Computed values

PBEsol gives Zr2SiGe3 (space group Amm2, orthorhombic) an average volume per atom of 17.3 Å³/atom.

PBEsol predicts that VCuIn (space group P4/nmm, tetragonal) has an average volume per atom of 15.0 Å³/atom.

PET-OMat-S (machine-learned potential) predicts that V2SiGeO4 (space group R-3m, rhombohedral) ((1+1) SL) (remark: doubtful: it relaxed to a cell whose proportions differ from the given one's by over 8%) has an average volume per atom of 12.2 Å³/atom.

rev-vdW-DF2 predicts that SiSSe (space group C2/m, monoclinic) has an average volume per atom of 26.1 Å³/atom.

Experimentally, PNBr2 (Pnma) has a volume of 26.67 Å³/atom (diffraction). HSE06+D3 predicts that PNBr2 (space group Cmc2_1, orthorhombic) has an average volume per atom of 29.2 Å³/atom.

PET-OMAD-S (machine-learned potential) predicts that BaPt2Ag2Au (space group Cccm, orthorhombic) has an average volume per atom of 20.3 Å³/atom.

r2SCAN gives In3Ga3P4As2 (space group C222, orthorhombic) ((1+1) SL) an average volume per atom of 23.7 Å³/atom.

HSE06 predicts that Zn2SiGeP2Sb2 (space group P1, triclinic) ((1+1) SL) has an average volume per atom of 23.4 Å³/atom.

PET-OMat-S (machine-learned potential) predicts that RbKAgP (space group Ama2) has an average volume per atom of 31.0 Å³/atom.

Experimentally, GeS2 (I-42d) has a volume of 22.88 Å³/atom (diffraction). WC gives GeS2 (space group I-42d) an average volume per atom of 23.4 Å³/atom.

PET-OMat-S (machine-learned potential) gives A15 vanadium-gallium an average volume per atom of 13.7 Å³/atom.

r2SCAN gives Ir3Rh3Sn2 (space group R-3m, rhombohedral) ((1+1) SL) an average volume per atom of 15.4 Å³/atom.